First-principles data

formula & symmetry & system & method & remark & result & expt. \\
\hline
ScPb & Cmcm, No. 63 & - & LDA & - & average volume per atom 23.5 A^3/atom & - \\
CaRh₂TlPb & I4mm, No. 107 & under 5 GPa pressure & SevenNet-0 (machine-learned potential) & doubtful: it relaxed to a cell whose proportions differ from the given one's by over 8% & average volume per atom 22.0 A^3/atom & - \\
Ti3Co2Ga3 & P-62m & - & HSE06 & - & average volume per atom 14.1 A^3/atom & - \\
chalcopyrite AgGaSe2 & I-42d & +2.4% uniaxial strain along [110], other dimensions held & DD-r2SCANH & - & theoretical direct gap E_g,dir 1.507 eV & unstrained AgGaSe2 (I-42d): band gap 1.7 eV (optical absorption edge) \\
Ag2CdGeS4 & I-42m & +2% uniaxial strain along [100], other dimensions held & PET-OMat-S (machine-learned potential) & without LO-TO splitting & ω_max(Γ) 334 cm^-1 & - \\
BaZn₂O₃ & Immm, No. 71 & - & PBEsol & - & transverse acoustic velocity v_T in polycrystalline form 2.849 km/s; Debye temperature (elastic) 402.8 K & - \\
Cd4Zn3S5Te2 & R3m & at 3 GPa & PET-MAD-S 1.6 (machine-learned potential) & - & average volume per atom 24.0 A^3/atom & - \\
MnAgZnIn & P4mm, No. 99 & uniaxial [110] strain of -0.75% & PET-OMat-S (machine-learned potential) & doubtful: it relaxed to a cell whose proportions differ from the given one's by over 8% & lowest optical-branch frequency at the BZ center (negative for an imaginary mode) 66.55 cm^-1 & - \\
Ag₃LuBr₆ & R3, No. 146 & - & HISS+SOC & - & theoretical E_gap 3.92 eV & - \\
MgO & R3m, No. 160 & at the lattice parameters of ZnO & HSEsol & - & theoretical direct gap E_g,dir 5.330 eV & unstrained MgO (rock-salt, Fm-3m): band gap 7.8 eV (approximate) \\
BiSb3P4S4 & P1 & - & LAK & doubtful: it includes the strain energy of another functional's geometry & formation energy per atom -0.08 eV atom⁻¹ & - \\
MgCoGe & P4/nmm & +0.75% biaxial strain in the (001) plane & optPBE-vdW & without LO-TO splitting & ω_max(Γ) 276 cm^-1 & - \\
Al₃PSb₂ & P3m1, No. 156 & at the lattice parameters of Ga₃PSb₂ & PET-OMat-S (machine-learned potential) & without LO-TO splitting & ω_max(Γ) 407 cm^-1 & - \\
chalcopyrite AgInS2 & I-42d & - & r2SCAN & - & formation energy per atom -0.58 eV atom⁻¹ & - \\
scheelite LuNbO4 & I41/a & - & r2SCAN & - & theoretical E_gap 4.22 eV & - \\
Cs₂SeN₂ & R-3m, No. 166 & - & PBEsol & - & incompressibility 15 GPa & - \\
BaCF & C2/m, No. 12 & - & BEEF-vdW & - & formation energy per atom -2.13 eV atom⁻¹ & - \\
Pt2S2ClF3 & P1 & - & r2SCAN+rVV10 & - & average volume per atom 18.2 A^3/atom & - \\
Ga2Al4P5As & P3m1 & - & r2SCAN & - & theoretical direct gap E_g,dir 2.109 eV & - \\
LaTiPt2Zn & I-4m2 & +2.25% biaxial strain in the (100) plane & HSE06 & - & average volume per atom 20.1 A^3/atom & - \\
VRuGa & I4mm, No. 107 & - & PBEsol & - & average volume per atom 13.3 A^3/atom & - \\
Ba3Sr3P3ICl2 & Cm & - & PBEsol & doubtful & static dielectric constant 15.9 & - \\
TiNiAs & P6₃/mmc, No. 194 & at the lattice parameters of HfNiAs & PET-OMat-S (machine-learned potential) & - & lowest optical-branch frequency at the BZ center (negative for an imaginary mode) 25.94 cm^-1 & - \\
BaPbGe2O6 & Fm-3m & - & LDA & - & lowest optical-branch frequency at the BZ center (negative for an imaginary mode) 41.50 cm^-1 & - \\
Ni₃Pd₃In₂Sn₄ & Imm2, No. 44 & - & r2SCAN+rVV10 & - & density of states N(E) averaged over approximately E_F ± 0.4 eV 0.367 states/eV per atom; Ni₃InSn₂–Pd₃InSn₂ mixing energy (P6/mmm endmembers as reference) 28.12 meV atom⁻¹ & - \\
ZrTaGe2Si2 & C2/m & - & PET-OMAD-S (machine-learned potential) & - & formation energy per atom -0.38 eV atom⁻¹ & - \\
Ca2ScIO6 & R3 & - & SevenNet-0 (machine-learned potential) & - & incompressibility 63 GPa & - \\
ScPdAs & F-43m, No. 216 & - & r2SCAN & - & theoretical density 6.609 g/cm³; mean nearest-neighbour distance 2.643 Å; a-axis length 6.104 Å; mean bond length between the As site and its 4 nearest neighbours 2.643 Å & - \\
ZnNi2V2O8 & Cmce & - & N12 & - & formation energy per atom -1.64 eV atom⁻¹ & - \\
MoS₂ & R-3m, No. 166 & at the lattice parameters of HfS₂ & HSE06 & - & magnetic moment per atom 0.67 μB/atom & - \\
SiIn & Amm2 & - & HSE06 & doubtful: it relaxed to a cell whose proportions differ from the given one's by over 8% & density of states N(E) averaged over approximately E_F ± 0.2 eV 0.270 states/eV per atom & - \\
V2Ru3Zn & P4/mmm & - & AM05 & - & density of states N(E) averaged over approximately E_F ± 0.2 eV 0.637 states/eV per atom & - \\